First-principles data

Crystal  Space group  Case  Functional  Remark  Result  experiment
Zn2Cd5Se7  R3m, #160  biaxial ε_∥ = +1.5%, (0001) plane  LAK  -  theoretical min. direct gap 1.420 eV  -
Ag2CaSiS4  Pmn21  +1.5% biaxial strain in the (001) plane  PBEsol  -  theoretical min. direct gap 2.039 eV  -
AlY4LaO9  Cm, #8  -  TASK  -  theoretical min. direct gap 5.328 eV  -
Ba2BiSbO6  R-3  -1% biaxial strain in the (0001) plane  r2SCAN  -  theoretical min. direct gap 3.300 eV  -
GaIn6P7  R3, #146  -  HSE06  -  theoretical min. direct gap 1.563 eV; hole effective mass (harmonic mean over directions) 0.191 mₑ  -
Al3In2PAs4  Imm2, #44  biaxial ε_∥ = +2%, (001) plane  HSE06  -  theoretical min. direct gap 1.857 eV  -
GeSi5  C222, #21  biaxial ε_∥ = -1.5%, (001) plane  evGW0@r2SCAN  -  theoretical min. direct gap 1.058 eV  -
Zn4SSe3  Amm2, #38  -1.5% axial strain along [010] at fixed cross-section  HSE06  -  theoretical min. direct gap 2.573 eV  -
Zn3SeTe2  C222, #21  (001) plane strained biaxially by +1.5%, remaining dimensions unchanged  PBE0  -  theoretical min. direct gap 1.614 eV  -
GaIn2P2As  Cm, #8  -  HSE06  -  theoretical min. direct gap 1.198 eV; hole effective mass (harmonic mean over directions) 0.171 mₑ  -
Ti2CaBaO6  Cm, #8  at the lattice parameters of BaSrTi2O6  r2SCAN  -  theoretical min. direct gap 2.865 eV  -
AuTl2K3O2Te  P-4m2, #115  -  HISS  -  theoretical min. direct gap 1.704 eV  -
CaSnSb2  I-42d  -  PBEsol  doubtful: the gap is so narrow that the bands may be crossed or inverted  theoretical min. direct gap 0.438 eV  -
SrHfO3  Cmcm  -1% uniaxial strain along [100]  HSE06  -  theoretical min. direct gap 4.924 eV; E_strain 0.632 meV/atom; stress along the uniaxial loading direction (positive for tension) -0.832 GPa  SrHfO3 (Pnma): band gap 6.1 eV (film, spectroscopic ellipsometry)
In4Al3P4As3  R3m  at 0.5 GPa  PBEsol  -  theoretical min. direct gap 0.760 eV  -
Ba3As2S8  P-3m1, #164  biaxial ε_∥ = +0.75%, (0001) plane  HSE06  -  theoretical min. direct gap 2.358 eV; hole effective mass (harmonic mean over directions) 0.798 mₑ; median optical transition energy 7.343 eV  -
Ge2SeTe  -  sheet  sX-LDA  -  theoretical min. direct gap 0.939 eV  -
Al3Ga5TeSe7  P3m1, #156  pressure: 6 GPa  r2SCAN+D3(BJ)  -  theoretical min. direct gap 1.319 eV  -
gallium(III) sulfide (Ga2S3)  Cm, #8  -  LDA  -  theoretical min. direct gap 1.186 eV  Ga2S3 (Cc): band gap 3.2 eV
germanium disulfide (GeS2)  I-42d, #122  biaxial ε_∥ = +2%, (100) plane  DD-RSH-CAM  -  theoretical min. direct gap 4.504 eV  -
SO2  P42/mbc  -  M11  -  theoretical min. direct gap 11.58 eV  -
GeSe3  P21/m  +0.8% biaxial strain in the (001) plane  HSE06  -  theoretical min. direct gap 0.552 eV  -
Cd3Hg2Se4Te  Imm2, #44  at the lattice parameters of Hg2Zn3Se4Te  HSE06  -  theoretical min. direct gap 0.798 eV  -
Cu4ZrSnS6  Cm  -  PBEsol  doubtful: the gap is so narrow that the bands may be crossed or inverted  theoretical min. direct gap 0.065 eV  -
He  Fm-3m  at 4 GPa  mTASK  -  theoretical min. direct gap 29.93 eV  -
Au2CsAs  Cmcm, #63  -  LDA  -  theoretical min. direct gap 0.925 eV  -
AlCa2NS2  Cmc21, #36  -  HSE06  -  theoretical min. direct gap 4.378 eV; hole effective mass (harmonic mean over directions) 1.645 mₑ  -
C3H6N8  P-1, #2  -  HSE06+D3(BJ)  -  theoretical min. direct gap 5.293 eV  -
tetragonal BTO  -  -  HSE06  -  theoretical min. direct gap 3.841 eV  smallest direct gap 3.13 eV (tetragonal, single crystal, 298 K, from k^2 extrapolation, optical absorption edge)
TlSc2RbSe4  P-6m2, #187  at the lattice parameters of RbY2TlSe4  HSE12s  -  theoretical min. direct gap 2.741 eV; hole effective mass (harmonic mean over directions) 0.684 mₑ  -
Si3H12AlN  R3m  -  revPBE0  -  theoretical min. direct gap 6.397 eV  -
β-CuCNS  R3m, #160  biaxial ε_∥ = -3%, (10-10) plane  HSE06  -  theoretical min. direct gap 3.279 eV  CuCNS (rhombohedral beta-CuCNS, R3m): smallest direct gap 3.84 eV (film, UV-vis absorption)